Computed values

[PBEsol] C5 Hf4 V1, (001) slab, thickness ≈ 11 Å, indexed as {100} in the underlying cubic cell, Ge substituted for the outermost C: mean nearest-neighbour (NN) spacing = 2.274 Å, thickness d from the bottommost to the topmost atom = 11.88 Å, distance from a substituted site to the nearest host atom in the film = 2.750 Å
[r2SCAN] ordered In₀.₂₅Al₀.₇₅P (010) surface (space group Cm), film thickness 9.8 Å: ionization energy = 5.8 eV
[r2SCAN] Ba4 Pd3 (space group I4̄3d), Li_Pd, substitution level 1/12: DOS within ~0.4 eV of EF = 0.571 states/eV per atom
[HISS] Hf2FeIn (space group P4/mmm) (remark: doubtful): mean Fermi velocity ⟨vF⟩ = 4.089 10⁵ m/s
[PBEsol] Al1 Mg5 Sc6 (space group Cmmm), neutral V_Sc (next to 2 Al, 6 Mg and 6 Sc), supercell of 36 atoms: DOS within ~0.4 eV of EF = 1.015 states/eV per atom
[HSE06] As1 Ca1 Li1 (001) surface (space group P4/nmm), film thickness 13.7 Å: CBM depth below vacuum = 1.4 eV
[rVV10] Hf1 S2 Se1 Ta1 Te1 (space group Pm): theoretical energy gap = 0.0 eV
[PET-OMat-S (machine-learned potential)] Al4 Cu3 (space group R3m): atomic volume = 14 Å^3/atom
[HSE12] RbKLi2Se2 (space group P4mm): theoretical maximum gap around the Fermi energy = 3.651 eV, theoretical E_gap (HOMO-LUMO) = 3.651 eV
[TASK] cubic perovskite strontium metasilicate, Ir_Sr, substitution level 1/8: total magnetic moment per cell = 3 μ_B, largest on-site spin moment = 2.502 μ_B
[PET-OMat-S (machine-learned potential)] Cu1 Ga1 Ge3 (space group P3₁21): C44 = 20.83 GPa, highest Γ-point phonon frequency of the simulation cell = 204.9 1/cm, mixing energy relative to CuGe₄ and CuGa₄ in the P3121 structure = -6.753 meV per atom, Hill-averaged Poisson ratio = 0.337, longitudinal wave speed cL in a polycrystal = 3.703 km s⁻¹, polycrystalline transverse sound velocity = 1.838 km s⁻¹
[PBEsol] gadolinium indate (space group P6₃cm), Pb_In, substitution level 1/6 (remark: doubtful): total magnetic moment per cell = 41.12 μ_B, largest on-site spin moment = 6.864 μ_B
[vdW-DF3-opt1] Fe1 Hf6 Sn2 (space group P6̄2m): DOS within ~0.4 eV of EF = 0.902 states/eV per atom
[PBEsol] ordered Rb₀.₅K₀.₅Br₀.₅I₀.₅ (space group P4/mmm), Te_I, substitution level 1/8: ΔE_sub = 2.9 eV
[MACE-MPA-0 (machine-learned potential)] FeRh2Co (space group I-4m2), neutral Co vacancy, 32-atom cell, from the pure elements: energy of formation = 1.5 eV
[PBEsol] Cd2 Hg1 Se3 (space group R3), neutral V_Cd (site 2 of 2), relative to the pure elements, supercell of 24 atoms: energy of formation = 3.1 eV
[PBEsol+DMFT] Mo1 O8 Ti1 V2 (space group Immm): largest persistent d-electron local moment in the paramagnet = 1.889 μ_B, largest equal-time local magnetic moment of any d shell = 2.171 μ_B
[r2SCAN] O1 Pt6 S7 (space group R32): ΔEf = -0.2 eV/atom
[HSE06] platinum digermanide (110) surface (space group Pnnm), film thickness 8.5 Å: theoretical energy gap = 0.0 eV [observed: bulk PtGe2 (Pnnm): band gap 0 eV (metallic, no gap)]
[PBEsol] Sr1 Tl1 (space group Pm3̄m): atomic volume = 33 Å^3/atom [observed: volume 32.58 Å³/atom (diffraction)]
[r2SCAN+SOC] Mo5RuIrAl (space group Pmm2), neutral Ir vacancy, 32-atom cell: DOS within ~0.4 eV of EF = 0.710 states/eV per atom
[r2SCAN] Pt2 Sn1 Y2 (space group P4/mbm), Ag_Pt, substitution level 1/12: DOS within ~0.4 eV of EF = 0.466 states/eV per atom
[DD-PBE0] Ba2 O3 Zn1 (space group C2/c): theoretical maximum gap around the Fermi energy = 5.132 eV, theoretical E_gap (HOMO-LUMO) = 5.132 eV
[HSE06] Si6 Ti9 V1 (space group P312), neutral v_Ti (site 2 of 4), relative to the pure elements, supercell of 32 atoms (remark: doubtful: it includes the strain energy of another functional's geometry): energy of formation = 3.0 eV
[HSE06] Fe1 Si1 Ti1 (010) surface (space group Pnma), film thickness 3.9 Å: theoretical energy gap = 0.0 eV
[HSE06] ordered Cd₀.₆Zn₀.₄S₀.₆Te₀.₄ (100) surface (space group I4̄m2), film thickness 4.2 Å: theoretical smallest direct gap = 2.348 eV
[r2SCAN+rVV10] ordered AlP₀.₅As₀.₅ (space group R3), Ge_P (site 1 of 2), substitution level 1/8: ΔE_sub = 1.9 eV
[vdW-DF2] Al1 As1 Ga1 N1 (space group Cm), neutral Al_Ga (next to 3 N), relative to the pure elements, supercell of 36 atoms (remark: doubtful: it includes the strain energy of another functional's geometry): energy of formation = -1.9 eV
[PBEsol] N4 Nb1 Ti4 (space group I4/m): C33 = 469.3 GPa, C44 = 132.8 GPa, Hill-averaged Poisson ratio = 0.257, longitudinal wave speed cL in a polycrystal = 8.845 km s⁻¹, polycrystalline transverse sound velocity = 5.058 km s⁻¹, ΘD (elastic) = 765.1 K
[r2SCAN] Hf4Ni7PdSn4 (space group P-43m): ΔEf = -0.5 eV/atom
[HSE06] Ag1 In3 Pt2 Y3 (space group P6̄2m): theoretical energy gap = 0.0 eV
[PET-OMAD-S (machine-learned potential)] As1 B4 Bi1 P1 Sb1 (space group Pm): atomic volume = 16 Å^3/atom